Crystal, Symmetry, Case, observed, Theory, Computed band gap [eV]
wurtzite GaP, P6₃mc, -0.75% equibiaxial strain in (112̄0), "GaP (P63mc): band gap 2.19 eV (nanostructure, film, 10 K, photoluminescence excitation)", GW (G0W0 from HSE06), 2.31
MgGeZn₂O₄, Pmm2, -, -, LDA, 1.57
TiO₂, P3₂21, -, TiO2 (phase not stated): band gap 3.2 eV (pure), evGW0@PBEsol, 6.49
ilmenite SnCdO₃, R3̄, -, band gap 3.07 eV (ilmenite), HSEsol, 2.62
Pb4SSe2Te, R3m, -, -, optB88-vdW, 0.50
Ba₂Br₅, Ibam, -, -, HSE12, 0.00
YGaSe3, P3m1, -, -, r2SCAN+D3(BJ), 0.57
In₂Se₅, I4/m, -, -, r2SCAN, 1.65
InLi₅F₈, I4̄m2, -, -, HISS, 9.05
hexagonal close-packed Ar, -, at 8 GPa, "Ar (solid, Fm-3m) at ambient pressure: band gap 14.16 eV (4.2 K, exciton absorption series limit)", GW (G0W0 from r2SCAN), 13.65
TaNb4, I4/mmm, -, -, HSE06, 0.00
AuCuAg₂Cs₄Te₄, Imm2, -, -, HSE12s, 1.01
InScY₂N₄, Cmmm, +2.4% equibiaxial strain in (001), -, HSE06, 1.75
HfCaSb₂, Cm, -, -, HSE06, 0.00
rhombohedral BiFeO3, R3c, -, -, HSE06, 3.34
CaRb₂F₄, I4/mmm, -, -, r2SCAN, 6.80
TaNb2C2, Immm, on the lattice of ZrNb2C2, -, HSE06, 0.00
In3AlP2As2, P3m1, -3% uniaxial strain along [1-100], -, RS-DDH+SOC, 0.85
MgGa3, I4/mmm, -, -, PBEsol, 0.00
NbRb₂SeCl₅, I4mm, at 4 GPa, -, HSEsol, 2.24
Zn₃SrO₄, Pm3̄m, -, -, rSCAN, 0.43
Ni₂PtSi₄, R3̄m, at 6 GPa, -, HSEsol, 0.00
SnTeS₄, P2/m, -, -, LDA, 0.42
SrC2, P42/mnm, -, -, HSE06, 3.22